Simulation summary

Compound  Symmetry  System  Theory  Volume [Å³/atom]  experiment
LuNiP  Pnma  -  DFT-r2SCAN  15  -
SmAg4In3  Im-3m  -  DFT-r2SCAN  22  -
CsTlO2  R3m  -  DFT-r2SCAN  18  -
MgZn₂Sb₂  P3̄m1, #164  non-spin-polarized  DFT-r2SCAN  23  -
KGeBr3  Cmc21  -  r²SCAN+rVV10  30  -
AgAuBr₂  P2₁/c, #14  -  DFT-PBE  34  -
Sr₂CuO₂(OH)₂  C2/m, #12  -  DFT-r2SCAN  14  -
NaSn₂P₂  R3̄m, #166  -  DFT-r2SCAN  24  -
CaAlSn  P63/mmc  -  DFT-r2SCAN  26  -
Rb3Pt2Ag  Ibam  -  r²SCAN+rVV10  36  -
ZrPdSb  Pnma, #62  -  DFT-PBE  20  volume 19.17 Å³/atom (diffraction)
ZnAlAsTe  Pmn2₁, #31  -  r²SCANh  25  -
Sr₂EuSbO₆  Fm3̄m, #225  -  DFT-r2SCAN  15  -
La3Rh10Ge5  P-62m  no spin  DFT-r2SCAN  18  -
KAuSb  C2/m, #12  non-spin-polarized  DFT-r2SCAN  35  -
CaZr₂H₇  I4₁md, #109  -  DFT-r2SCAN  10  -